AM05 run on zinc-blende GaAs (F-43m), +6.75% shear strain between [001] and [110] finished: strain energy = 18.46 meV per atom, tangential stress = 3.658 GPa
DFT (PBEsol) run on Co4V3Zn (R-3m) finished: elastic stiffness coefficient c13 = 150.6 GPa, elastic stiffness coefficient c33 = 361.4 GPa, elastic stiffness coefficient c44 = 76.58 GPa, maximum local spin moment = 1.149 μB, Poisson's ratio (Hill) = 0.330, speed of sound (longitudinal, polycrystalline) = 6.399 km/s
DFT (PBEsol) run on ordered CdS0.8Te0.2 (R3m) finished: incompressibility = 55 GPa
DFT (PBEsol) run on CsInO8W2 (P-3m1), -3% biaxial strain in the (10-10) plane finished: strain energy = 5.630 meV per atom, mean in-plane stress (negative in compression) = -1.539 GPa
DFT (r2SCAN) run on Cd4PbSe5 (I-4) finished: electron effective mass m* = 1.29 mₑ
hybrid DFT (HSE06) run on BiCo4In4Sb3 (P-43m) finished: lowest zone-center optical phonon frequency (negative if imaginary) = 63.24 cm-1
SevenNet-l3i5 (machine-learned potential) run on Mg4Sr (I4/m) finished: elastic stiffness coefficient c44 = 10.27 GPa, Poisson's ratio (Hill) = 0.320, speed of sound (longitudinal, polycrystalline) = 4.258 km/s, polycrystalline shear wave velocity = 2.189 km/s, Debye characteristic temperature from elastic data = 239.6 K
EAM (force field) run on Ag2Au (C2/m), -2.25% biaxial strain in the (001) plane finished: lowest zone-center optical phonon frequency (negative if imaginary) = 61.26 cm-1
DFT (r2SCAN) run on BaAgBr3 (C2/m) finished: cell volume per atom = 34.1 Å^3/atom
DFT (PBEsol) run on BaLa3 (P4/mmm) finished: lowest zone-center optical phonon frequency (negative if imaginary) = 41.60 cm-1, ρab (phonon-limited, 300 K) = 72.94 μΩ-cm, ρph(300 K) along c = 90.66 μΩ-cm, λep = 1.105, electronic mean free path at room temperature = 1.831 nm
hybrid DFT (HSE06) run on CuPtTi4 (P4/mmm) finished: density of electronic states g(E) within roughly 0.2 eV on either side of the Fermi level = 0.466 states/eV per atom
DFT (PBEsol) run on Na2Rh (Fm-3m) finished: cell volume per atom = 25.3 Å^3/atom
DFT (PBEsol) run on GaAl3N3As (Cm), at 4 GPa finished: lowest zone-center optical phonon frequency (negative if imaginary) = 96.18 cm-1
SevenNet-0 (machine-learned potential) run on B2Ba3O12Sn3 (P-62m) finished: elastic stiffness coefficient c44 = 33.39 GPa, Poisson's ratio (Hill) = 0.336, speed of sound (longitudinal, polycrystalline) = 5.687 km/s, polycrystalline shear wave velocity = 2.823 km/s, Debye characteristic temperature from elastic data = 387.5 K
rVV10 run on MoReS3Te (P3m1) finished: cell volume per atom = 19.9 Å^3/atom
hybrid DFT (HSE06) run on CaCuFTe (P4/nmm), -0.75% biaxial strain in the (001) plane finished: strain perpendicular to the (001) plane = 0.808 %
DFT (r2SCAN) run on CdHgSeTe (Pm), -0.8% uniaxial strain along [001] finished: strain energy = 0.263 meV per atom, σ (uniaxial, tension positive) = -0.326 GPa
PBEsol+DMFT run on In3NiSe6V2 (P-62m) finished: maximum dynamically screened moment of a d shell in the paramagnetic state = 1.094 μB, highest instantaneous on-site magnetic moment of the d electrons = 2.026 μB, quasiparticle mass renormalisation = 2.063
DFT (PBEsol) run on CaHgO2 (R-3m) finished: calculated Eg^dir = 2.864 eV
WC run on CNNbZr (P4/mmm) finished: density of electronic states g(E) within roughly 0.2 eV on either side of the Fermi level = 0.361 states/eV per atom, ⟨vF⟩ = 7.825 10⁵ m/s
DFT (PBEsol) run on CoH6La (R-3m), -0.5% biaxial strain in the (0001) plane finished: calculated Eg^dir = 1.710 eV
SevenNet-0 (machine-learned potential) run on CdF2H2MgO2 (Pm) finished: lowest zone-center optical phonon frequency (negative if imaginary) = 101.0 cm-1
hybrid DFT (HSE06) run on rutile F2Mg finished: calculated Eg = 9.45 eV [experimental value: band gap 12.4 eV (reflectance)]
DFT (PBEsol) run on In2RbSe2Tl (P-1) finished: highest Gamma-point phonon wavenumber of the calculated cell = 178.3 cm-1
hybrid DFT (HSE06) run on GeNiTi (P-6m2) finished: formation energy per atom = -0.63 eV atom⁻¹
DFT (PBEsol) run on Sc2PbTiO6 (R3) finished: incompressibility = 158 GPa
DFT (PBEsol) run on SrAl2C2 (P-3m1) finished: incompressibility = 122 GPa
r2SCAN+D3(BJ)-ATM run on F8MgY2 (C2/m), +1.5% uniaxial strain along [010] finished: strain energy = 1.733 meV per atom, σ (uniaxial, tension positive) = 2.867 GPa
HSE12s run on β-Sn (I41/amd) finished: calculated Eg = 0.00 eV [experimental value: band gap 0 eV (a metal, no gap)]
DFT-LDA run on SrAg2SiS3Se (P1) (remark: doubtful: it includes the strain energy of another functional's geometry) finished: formation energy per atom = -0.90 eV atom⁻¹
DFT (PBEsol) run on AuP3Si2Sr (P21/m) finished: polycrystalline shear wave velocity = 2.063 km/s, Debye characteristic temperature from elastic data = 247.2 K
DFT (r2SCAN) run on La2PtTe (R-3m) finished: formation energy per atom = -1.54 eV atom⁻¹